Calculated properties

Within DFT-r2SCAN, CaZn3O4 (I-42m, No. 121) is found to have a me* of 0.28 m_0.
Al2Zr2O7 (C2/m, No. 12) was studied in MACE-MPA-0 (machine-learned potential), where its formation energy per atom equals -3.17 eV atom⁻¹.
Within EAM (force field), Ta3Mo5 (Pmmm, No. 47) is found to have an average volume per atom of 16.4 Å³ per atom.
K2Be2AsBi (P-6m2, No. 187) was studied in DFT-PBE, where its formation energy per atom equals -0.17 eV atom⁻¹.
Within DFT (LDA), Li4CoCuIn2 (R3m) is found to have a net spin moment of 0.00 μB per atom.
Within HSE06@PBE, W3MoO12 (Pmm2, No. 25) is found to have a calculated minimum direct band gap of 1.978 eV.
Within DFT-PBE, La2AuZn (P4/mmm, No. 123) is found to have an a of 3.794 Å, a lattice parameter c of 7.469 Å, a calculated density of 8.343 g/cm3, a nearest-neighbor distance averaged over all atoms of 3.268 Å, a shortest Zn–neighbor distance in the first coordination shell of 3.267 Å and a maximum first-shell bond length around zinc of 3.267 Å.
Within EAM (force field), B2 WMo is found to have a ΔE relative to Ama2 of -64.93 meV per atom.
Ti6CN5 (C2/m) (+2.25% biaxial strain in the (100) plane, other dimensions held) was studied in DFT-PBEsol, where its electronic DOS in a window of about ±0.4 eV centered on the Fermi energy equals 0.382 states/eV per atom.
Within PW91, δ-tantalum nitride (Fm-3m, No. 225) (remark: doubtful) is found to have a N(EF) of 0.368 states/eV per atom.
Within DFT-PBE, CdZnSe2 (P3m1, No. 156) is found to have an average volume per atom of 26.6 Å³ per atom.
Within SevenNet-0 (machine-learned potential), Pb3HfNb2O9 (Cmmm, No. 65) (+2% strain applied along the [010] axis) is found to have a strain energy per atom of 2.136 meV per atom and a σ (uniaxial, tension positive) of 2.460 GPa.
Within MACE-MPA-0 (machine-learned potential), NiPt (R-3m, No. 166) is found to have a formation energy per atom of -0.05 eV atom⁻¹. As measured, NiPt (P4/mmm) has a formation enthalpy of -19 kJ/mol (298 K, calorimetry).
Mo2TaNbO8 (Cmm2, No. 35) ((001)-plane biaxial strain: -4.5%) was studied in DFT (LDA) (remark: doubtful), where its strain energy per atom equals 52.99 meV per atom.
YScGaN3 (I4mm, No. 107) (constrained to the YScAlN3 lattice) was studied in optB86b-vdW, where its me* equals 0.26 m_0.
CdTeMoO6 (P-42_1m, No. 113) was studied in r2SCAN+rVV10, where its average volume per atom equals 13.8 Å³ per atom. As measured, it has a volume of 14.05 Å³/atom (diffraction).